{"compound": "brucite H2MgO2", "method": "r²SCAN+rVV10", "static permittivity": 7, "expt.": "static permittivity = 8.9 (brucite)"}
{"compound": "AsKO5Ti", "space_group": "Pna21", "method": "revPBE", "static permittivity": 18, "expt.": "static permittivity = 18"}
{"compound": "YAG (Al5O12Y3)", "space_group": "Ia-3d", "method": "HSE06", "static permittivity": 11, "expt.": "static permittivity = 10.6 (garnet, single crystal, 289 K, at 20.2 GHz)"}
{"compound": "beryl (Al2Be3O18Si6)", "method": "revPBE+D3", "static permittivity": 6, "expt.": "static permittivity = 6.31 (beryl, at about 100 Hz, electrostatic force method)"}
{"compound": "wolframite-type MgO4W", "method": "LDA", "static permittivity": 13, "expt.": "static permittivity = 18 (298 K, eps22 component, 5-500 kHz)"}
{"compound": "tremolite Ca2H2Mg5O24Si8", "method": "r²SCAN+D3", "static permittivity": 6, "expt.": "static permittivity = 8 (tremolite, 298 K)"}
{"compound": "α-GeS", "method": "PBE0", "static permittivity": 15, "expt.": "static permittivity = 25.1 (along c)"}
{"compound": "indium iodide (InI)", "space_group": "Cmcm", "method": "GGA-PBE", "static permittivity": 42, "expt.": "static permittivity = 26 (orthorhombic, 298 K)"}
{"compound": "Bi12GeO20", "space_group": "I23", "method": "B3LYP", "static permittivity": 68, "expt.": "static permittivity = 38.6 (for longitudinal-wave transducer element)"}
{"compound": "grossular (Al2Ca3O12Si3)", "method": "revPBE+D3", "static permittivity": 9, "expt.": "static permittivity = 7.6 (grossularite garnet)"}
{"compound": "CaSnSiO5", "space_group": "C2/c", "method": "HSE06+D3", "static permittivity": 18, "expt.": "static permittivity = 11.4 (polycrystal, microwave dielectric measurement)"}
{"compound": "zirconium oxide (ZrO2)", "space_group": "P42/nmc", "method": "r²SCAN", "static permittivity": 57, "expt.": "static permittivity = 26 (tetragonal, ceramic, 298 K, at 100 kHz)"}
{"compound": "zabuyelite (CLi2O3)", "space_group": "C2/c", "method": "r²SCANh", "static permittivity": 5, "expt.": "static permittivity = 4.9 (291 K, at 0.2 MHz)"}
{"compound": "1T-S2Sn", "method": "HSEsol", "static permittivity": 12, "expt.": "static permittivity = 6.2 (along c, infrared reflectivity)"}
{"compound": "rock-salt CoO", "method": "PBEsol+U", "remark": "on the crystal relaxed again in that", "static permittivity": 15, "expt.": "static permittivity = 12.9 (single crystal, 298 K, dielectric measurement)"}
{"compound": "KI", "space_group": "Fm-3m", "method": "PBE0", "static permittivity": 6, "expt.": "static permittivity = 5.1"}